DFT results

PET-OMat-S (machine-learned potential) run on ordered Mg0.25Zn0.75O in P3m1, trigonal, +2.4% biaxial strain in the (11-20) plane, other dimensions held (remark: without LO-TO splitting) finished: highest zone-center phonon frequency = 545 cm-1
DFT (PBEsol) run on In3GaPSb3 in Pmm2, +2.25% biaxial strain in the (001) plane, other dimensions held (remark: without LO-TO splitting) finished: highest zone-center phonon frequency = 261 cm-1
MACE-MPA-0+D3(BJ) (machine-learned potential) run on ordered In0.75Ga0.25P in P-4m2, tetragonal (remark: without LO-TO splitting) finished: highest zone-center phonon frequency = 348 cm-1
GFN1-xTB (tight binding) run on ordered AlP0.8As0.2 in Cm, monoclinic (remark: without LO-TO splitting) finished: highest zone-center phonon frequency = 401 cm-1
r2SCAN meta-GGA run on O3W in P4/nmm, tetragonal, -1% biaxial strain in the (001) plane (remark: without LO-TO splitting) finished: highest zone-center phonon frequency = 1090 cm-1
MACE-MPA-0 (machine-learned potential) run on Mg2Pb in Fm-3m (remark: without LO-TO splitting) finished: highest zone-center phonon frequency = 188 cm-1
EAM (force field) run on Co2Mo in Fd-3m, cubic (remark: without LO-TO splitting) finished: highest zone-center phonon frequency = 419 cm-1
GFN1-xTB (tight binding) run on α-Ga2O3 in R-3c, rhombohedral (remark: without LO-TO splitting) finished: highest zone-center phonon frequency = 537 cm-1; vs expt.: Ga2O3 (corundum, R-3c): highest zone-centre phonon 686.7 cm⁻¹ (film, Raman scattering)
Tersoff (force field) run on GeSi2 in P-3m1, trigonal (remark: without LO-TO splitting) finished: highest zone-center phonon frequency = 519 cm-1
DFT (PBE) run on FeSi2 in P4/mmm, -0.75% uniaxial strain along [100] (remark: without LO-TO splitting) finished: highest zone-center phonon frequency = 541 cm-1
PET-OMat-S (machine-learned potential) run on C2SiZr in P63mc, hexagonal (remark: without LO-TO splitting) finished: highest zone-center phonon frequency = 775 cm-1
AM05 run on Cu3N in Pm-3m, -2.4% uniaxial strain along [001] (remark: without LO-TO splitting) finished: highest zone-center phonon frequency = 783 cm-1; vs expt.: Cu3N (cubic anti-ReO3, Pm-3m): highest zone-centre phonon 629.1 cm⁻¹ (film, FTIR reflectivity and transmissivity)